DFT results

When ZnSb2O4 (P42/mbc) is measured, a = 8.527, c = 5.942 Å (schafarzikite type). r2SCAN gives schafarzikite-type ZnSb2O4 a lattice constant a of 8.537 Å and a lattice constant c of 5.958 Å. PET-MAD-S 1.6 (machine-learned potential) gives the (110) TiTaC2 surface (P4/mmm) (slab thickness = 8.8 Å) a surface energy of 1.78 J/m². MACE-MPA-0+D3(BJ) (machine-learned potential) predicts that Y2GaSc9N12 (C2/m) has a bulk modulus of 191 GPa. As measured, NbSe2 (P63/mmc) has a work function of 5.9 eV. LDA predicts that a two-dimensional crystal of 4H-NbSe2 (thickness 1 layer) has a work function of 5.77 eV. PBE gives TiHfSi2 (P2_1/m) a density of states within about 0.2 eV of the Fermi level of 0.262 states/eV per atom. r2SCAN gives WRu (Amm2) (remark: doubtful: the average over energy may be far from the value at the Fermi level itself, and can even change the other way) a density of states within about 0.4 eV of the Fermi level of 0.700 states/eV per atom. HSE06@PBE predicts that Al2YN3 (P-3m1) has a theoretical widest gap near the Fermi level of 1.840 eV and a theoretical gap between filled and empty levels of 1.840 eV. HSE06 predicts that a neutral Al vacancy in In2AlNP2 (P3m1) (24-atom cell) (remark: doubtful) has a net spin moment of the cell of 0.500 μB and a largest spin moment on one atom of 0.057 μB. PBEsol gives KLi (Pm-3m) a theoretical band gap of 0.00 eV. PBEsol gives the (11-20) GaIn2Te2Se surface (P3m1) (slab thickness = 6.3 Å) a mean distance to the nearest neighbour of 2.769 Å, a distance between the film's outermost nuclei of 4.837 Å and a shortest distance between two atoms of 2.554 Å. PBEsol gives a (10-10) slab of SnAu (approx. thickness 8 Å, Cu instead of the outermost Sn) a density of states within about 0.2 eV of the Fermi level of 0.298 states/eV per atom. LDA predicts that a two-dimensional crystal of VS2 (P6_3/mmc) (2-layer stack) has a density of states within about 0.2 eV of the Fermi level of 0.956 states/eV per atom and a largest spin moment on one atom of 0.004 μB. PBEsol predicts that the (110) surface of CsBrF (I4/mmm) (12.1 Å film) has a theoretical smallest direct gap of 2.654 eV. EAM (force field) gives Mo2WTa2 (Cm) a volume of 16.5 Å³ per atom. PBE+rVV10L predicts that neutral In on the Al site (site 2 of 3) in Al3InO6 (R3) (vs. pure elements, 40 atoms/cell) (remark: doubtful: it includes the strain energy of another functional's geometry) has a formation energy of 4.48 eV. rVV10 predicts that NiPS4 (C2/m) has a lattice constant a of 10.81 Å, a lattice constant b of 7.327 Å, a lattice constant c of 5.904 Å, a density of 3.094 g/cm³, a mean distance to the nearest neighbour of 2.109 Å and a β of the conventional cell of 90.70 °.